{"formula": "BeTe", "sg": "P-3m1", "xc": "DFT (LDA)", "calculated minimum direct energy gap [eV]": 2.675, "experiment": "BeTe (F-43m): smallest direct gap 4.2 eV"}
{"formula": "RbLiGa2S4", "sg": "I-4", "case": "+2% (100) biaxial strain", "xc": "DD-RSH-CAM", "calculated minimum direct energy gap [eV]": 4.232}
{"formula": "MgCu2SiSeTe3", "sg": "Cm", "xc": "mBJ", "calculated minimum direct energy gap [eV]": 1.240}
{"formula": "ZrSn2S4Se2", "sg": "Cm", "case": "+1.5% biaxial strain in the (010) plane, other dimensions held", "xc": "HSE06+D3(BJ)", "calculated minimum direct energy gap [eV]": 1.618, "ΔE vs. the undeformed cell [meV atom⁻¹]": 2.893, "mean biaxial stress (tension positive) [GPa]": 1.294}
{"formula": "NaLiTe", "sg": "F-43m", "xc": "DFT-PBEsol", "calculated minimum direct energy gap [eV]": 2.425}
{"formula": "CdZnSnSe4", "sg": "I-4", "case": "+1% (001) biaxial strain", "xc": "DFT-HSE06", "calculated minimum direct energy gap [eV]": 1.779}
{"formula": "Pb3CdS2Se2", "sg": "R3m", "case": "-4.5% uniaxial strain along [11-20]", "xc": "r²SCANh+SOC", "calculated minimum direct energy gap [eV]": 1.159, "ΔE vs. the undeformed cell [meV atom⁻¹]": 7.022, "uniaxial normal stress (compression negative) [GPa]": -2.298}
{"formula": "Au2HgSiSSe3", "sg": "Cm", "xc": "revM11", "calculated minimum direct energy gap [eV]": 5.872}
{"formula": "Cd5HgS6", "sg": "P31m", "xc": "SOGGA11-X", "calculated minimum direct energy gap [eV]": 3.667}
{"formula": "Sc2PbSnO6", "sg": "R-3", "xc": "M06-SX", "calculated minimum direct energy gap [eV]": 4.882}
{"formula": "AgMg2GaSe4", "sg": "I-42m", "xc": "revM11", "calculated minimum direct energy gap [eV]": 6.969}
{"formula": "ScO2", "sg": "C2/m", "xc": "DFT-HSE06", "calculated minimum direct energy gap [eV]": 5.407}
{"formula": "SrMg2N2", "sg": "P-3m1", "case": "-1.5% uniaxial strain along [1-100]", "xc": "MN12-SX", "calculated minimum direct energy gap [eV]": 3.085}
{"formula": "Rb2ZnSnTe4", "sg": "I-42m", "xc": "DFT-PBEsol", "calculated minimum direct energy gap [eV]": 0.957}
{"formula": "LuAs2O4Cl", "sg": "P4/mmm", "xc": "r²SCANh+SOC", "calculated minimum direct energy gap [eV]": 2.306}
{"formula": "stannite Cu2ZnSnS4", "case": "+3% [100] uniaxial strain", "xc": "DFT-HSE06", "calculated minimum direct energy gap [eV]": 1.077}
{"formula": "MgZnO2", "sg": "P-4m2", "xc": "B3LYP", "calculated minimum direct energy gap [eV]": 3.866, "experiment": "MgZnO2 (alloy, P63mc): band gap 4.5 eV (film)"}
{"formula": "spinel CdIn2O4", "sg": "Fd-3m", "xc": "LDA (VWN)", "calculated minimum direct energy gap [eV]": 0.984}
{"formula": "MgSc2Se4", "sg": "I-42m", "xc": "DFT-PBEsol", "calculated minimum direct energy gap [eV]": 2.128, "experiment": "MgSc2Se4 (Fd-3m): band gap 2.3 eV (powder, optical absorption)"}
{"formula": "2H-CuAlO2", "sg": "P63/mmc", "case": "+2% biaxial strain in the (11-20) plane, other dimensions held", "xc": "DFT-HSE06", "calculated minimum direct energy gap [eV]": 3.965}
{"formula": "TlPO4", "sg": "I-4", "xc": "DFT-HSE06", "remark": "doubtful: it relaxed to a cell whose proportions differ from the given one's by over 8%", "calculated minimum direct energy gap [eV]": 4.451, "mh* (harmonic average over directions) [m_e]": 3.102}
{"formula": "Cd3Zn3S2Se4", "sg": "P3m1", "case": "+1.6% strain along [1-100], no Poisson relaxation", "xc": "M06-SX", "calculated minimum direct energy gap [eV]": 1.824}
{"formula": "Mg2Zn5Se2Te5", "sg": "R3m", "xc": "DFT-HSE06", "calculated minimum direct energy gap [eV]": 1.535}
{"formula": "In3AlP3As", "sg": "R3m", "xc": "HISS", "calculated minimum direct energy gap [eV]": 2.075}
{"formula": "SrAgBi", "sg": "P63mc", "case": "at the lattice parameters of CaAgBi", "xc": "HISS", "calculated minimum direct energy gap [eV]": 0.601}
{"formula": "MgAgCl3", "sg": "P-31m", "xc": "HSEsol", "calculated minimum direct energy gap [eV]": 4.555}
{"formula": "InPS3Se", "sg": "P1", "case": "-1.5% [001] uniaxial strain", "xc": "DFT-HSE06", "calculated minimum direct energy gap [eV]": 3.313}
{"formula": "LiAlSe2", "sg": "P-4m2", "xc": "DFT-HSE06", "calculated minimum direct energy gap [eV]": 3.329, "experiment": "LiAlSe2 (Pna21): band gap 3.6 eV (powder, optical band gap)"}
{"formula": "RbMg4As3", "sg": "P4/mmm", "xc": "r²SCAN+D4", "calculated minimum direct energy gap [eV]": 1.733}
{"formula": "PbAl2O4", "sg": "P6322", "xc": "DFT-r2SCAN", "calculated minimum direct energy gap [eV]": 3.672}
{"formula": "ScInGaN3", "sg": "P3m1", "case": "+1.5% strain along [0001], no Poisson relaxation", "xc": "PBE0", "calculated minimum direct energy gap [eV]": 3.385}
{"formula": "NaAlBiH", "sg": "P63mc", "xc": "GW (G₀W₀@HSE06)", "calculated minimum direct energy gap [eV]": 1.922}